First-principles data

Cu2O (Pn-3m), (111) surface, 7.3 Å film / DFT (PBEsol) / CBM depth below vacuum 4.26 eV; vs experiment: Cu2O (cuprite, Pn-3m): electron affinity = 3.1 eV (300 K, approximate)
Cd2HgSeTe2 (P3m1, no. 156) / DFT (PBEsol) / lattice parameter a 4.508 Å / c-axis lattice parameter 11.02 Å
Cs2CdCl2F2 (I4/mmm) / DFT (PBE) / electron band mass 0.53 mₑ
Sn3S4Se2 (Cm, no. 8), 2D sheet, 1L / PET-OMat-S+D3(BJ) (machine-learned potential) / cleaving energy 0.33 J/m^2
Pt4SSe7 (Pm, no. 6), In_Pt defect (site 3 of 3), substitution level 1/8 / rev-vdW-DF2 / D(E) averaged from about 0.4 eV below to about 0.4 eV above EF 0.243 states/eV per atom
TiVO4 (P-421m, no. 113), neutral Va_O defect (next to 2 Ti and 1 V), 24 atoms per supercell / DFT (PBEsol) / avg. 1NN radial relaxation around the defect (+ outward, − inward) 0.302 Å / maximum host-atom displacement 0.372 Å
rock-salt NaCl (Fm-3m), (110) surface, 21.8 Å film / PBE+D4 (remark: doubtful: it includes the strain energy of another functional's geometry) / surface energy per unit area 0.42 J/m^2; vs experiment: NaCl (Fm-3m): surface energy = 0.3 J/m² (in air, splitting)
In3PAsSb(11-20) surface (P3m1, no. 156), film thickness 4.4 Å / DFT (PBE) / surface energy per unit area 0.32 J/m^2
MoSi4C5 (P3m1, no. 156) / PET-MAD-S 1.6 (machine-learned potential) / Hill-averaged shear modulus GH 124.8 GPa / Young's modulus E in the Hill approximation 311.6 GPa / second-order elastic constant C11 398.4 GPa / second-order elastic constant C12 108.5 GPa / second-order elastic constant C13 94.45 GPa / second-order elastic constant C33 464.8 GPa
Ge7C (P3m1, no. 156), neutral C_i defect, 32 atoms per supercell / GFN1-xTB (tight binding) / D(E) averaged from about 0.4 eV below to about 0.4 eV above EF 0.167 states/eV per atom
TiCo(110) surface (Pm-3m, no. 221), film thickness 6.2 Å / DFT (LDA) (remark: doubtful) / total magnetic moment per atom 0.00 μB per atom
Mg2CdZnS4 (I-42m, no. 121), Cu_Zn defect, 1-in-4 doping, with +1.2% equibiaxial strain parallel to (001) / DFT (PBE) / lattice parameter a 5.781 Å / c-axis lattice parameter 11.05 Å / mean distance between the dopant and its 4 nearest neighbours 2.334 Å / relative change in volume per atom -0.362 %
Pb5Se3Te2(110) surface (C2/m, no. 12), film thickness 8.3 Å / PET-MAD-S 1.6 (machine-learned potential) / surface energy per unit area 0.35 J/m^2
antifluorite Mg2Ge (Fm-3m), (111) surface, 18.4 Å film / PW91 / calculated VBM–CBM gap 0.39 eV; vs experiment: bulk Mg2Ge (CaF2 type, Fm-3m): band gap = 0.57 eV (indirect, optical)
RuIr (R-3m, no. 166) / DFT (r2SCAN) / lattice parameter a 2.700 Å / c-axis lattice parameter 13.24 Å
CdInAlO4 (R3m, no. 160) / DFT (PBE) (remark: doubtful) / static εr 10.8
WS2 (tungsten disulfide) (P63/mmc, no. 194), Ga_W defect, Ga doping level: 25% / LDA (VWN) (remark: doubtful) / calculated widest gap in the density of states around EF 0.482 eV; vs experiment: undoped WS2 (P63/mmc): band gap = 1.38 eV
A15 niobium-germanium (Pm-3n, no. 223), neutral Vac_Ge defect, 32 atoms per supercell / DFT (r2SCAN) / avg. 1NN radial relaxation around the defect (+ outward, − inward) 0.024 Å / maximum host-atom displacement 0.026 Å
TaMoS4 (P-3m1, no. 164), neutral Vac_S defect (site 2 of 4), relative to the pure elements, supercell of 36 atoms / DFT (LDA) (remark: doubtful: it includes the strain energy of another functional's geometry) / ΔEf 3.38 eV
Ag2GeS3(010) surface (Cmc21, no. 36), film thickness 3.5 Å / DFT (PBE) / valence band maximum below the vacuum level 5.41 eV
PtPdSe4(010) surface (P21/c, no. 14), film thickness 5.8 Å / revPBE (remark: doubtful: it includes the strain energy of another functional's geometry) / surface energy per unit area 0.56 J/m^2
YAlO3 (yttrium orthoaluminate) (R-3c, no. 167), (11-20) slab, film thickness 8.0 Å / HSE06@PBE / calculated minimum direct band gap 5.532 eV
TiSn3S4Te3Se (Cm, no. 8) / DFT (PBEsol) (remark: doubtful) / atomic volume 26.5 Å³ per atom
Fe2CoNi3 (C2, no. 5) / DFT (PBE) / separation of the closest pair of atoms 2.477 Å